Computed values

[LDA+U] marcasite-type iron diselenide, under biaxial strain of -1% in the (010) plane (remark: without LO-TO splitting): top optical phonon = 349 cm-1
[r2SCAN] TiSiO4 (Cmmm) (remark: without LO-TO splitting): top optical phonon = 874 cm-1
[PBE] tetragonal cesium mercury oxide (Cs2HgO2) (I4/mmm), under biaxial strain of -2% in the (001) plane: volume = 29 Å³/atom; vs expt.: unstrained Cs2HgO2 (I4/mmm): volume = 27.46 Å³/atom (diffraction)
[r2SCAN] MoN (P63/mmc), +1.6% uniaxial strain along [0001]: density of states within about 0.2 eV of the Fermi level = 0.351 states/eV per atom
[CHGNet 0.3.0 (machine-learned potential)] NbSSe, 2D sheet: mean in-plane Young's modulus of the sheet = 30.32 N/m
[PBEsol] rhombohedral Zr2C (dizirconium carbide) (R-3m), lattice parameters set to Ti2C values: lowest optical phonon at the zone centre (negative if imaginary) = 219.8 cm⁻¹
[LDA] monoclinic ordered LuTa0.5Nb0.5O4 (P2) (remark: doubtful: it includes the strain energy of another functional's geometry): energy of formation = -3.5 eV/atom
[optB86b-vdW] trigonal ordered InTe0.5Se0.25S0.25 (P3m1): energy of formation = -0.4 eV/atom
[PBE] orthorhombic thulium manganese silicide (TmMnSi3) (Cmmm): energy of formation = -0.4 eV/atom
[r2SCAN] Sr2MnIn2O6 (I4/mmm): largest spin moment on one atom = 3.830 μB
[LDA] SnO, sheet: lowest optical phonon at the zone centre (negative if imaginary) = 114.3 cm⁻¹
[PBEsol] orthorhombic intermetallic TiAg3Al8 (C222): calculated band gap = 0.0 eV
[r2SCAN+rVV10] orthorhombic ordered SnW0.5Mo0.5S4 (Pmm2), uniaxial strain ∥ [100]: +1.5%: density of states within about 0.4 eV of the Fermi level = 0.290 states/eV per atom
[GFN1-xTB (tight binding)] SiGe (P63/mmc): bulk modulus = 105 GPa
[PET-OMAD-S (machine-learned potential)] Li4Au2GaPb (R3m): energy of formation = -0.5 eV/atom
[PBE] trigonal molybdenum aluminum nitride (Mo2AlN3) (P-3m1), under an applied pressure of 1.5 GPa: density of states within about 0.2 eV of the Fermi level = 0.391 states/eV per atom